First-principles data

With PET-OMat-S (machine-learned potential), we obtain for rock-salt CaO (Fm-3m) (-0.8% uniaxial strain along [110]) a volume of 14.1 Å³ per atom. Experiment gives unstrained CaO (Fm-3m) a volume of 13.92 Å³/atom (298 K, diffraction). With PBE0, we obtain for Na<sub>2</sub>MnSnS<sub>4</sub> (I-4) (+3% biaxial strain in the (001) plane, other dimensions held) a theoretical E<sub>g</sub> of 3.66 eV. Measurements on unstrained NaSn0.5Mn0.5S2 (alloy, trigonal, R-3m) find a band gap of 0.7 eV. Calculations on scandium tantalate (I4<sub>1</sub>md) with SCAN0 yield a theoretical E<sub>g</sub> of 5.83 eV. Calculations on ordered Cs<sub>0.5</sub>K<sub>0.5</sub>InO (Cm) (+1.2% shear strain between [001] and [010]) with GGA-PBEsol yield a min. optical phonon freq. at Γ (imag. as negative) of 54.75 cm^-1. With r²SCAN, we obtain for ordered BaO<sub>4</sub>I<sub>0.5</sub>Br<sub>1.5</sub> (C2) a formation energy from the elements of -0.94 eV atom⁻¹. With HSE, we obtain for Lu<sub>2</sub>BiSbO<sub>6</sub> (R3) (+0.5% biaxial strain in the (0001) plane) a theoretical smallest direct gap of 4.230 eV. With HSE, we obtain for NbNi<sub>5</sub> (F-43m) (at 2 GPa) a theoretical E<sub>g</sub> of 0.00 eV. Calculations on Ta<sub>2</sub>ZrWC<sub>2</sub> (P3m1) with r²SCAN yield a volume of 14.1 Å³ per atom.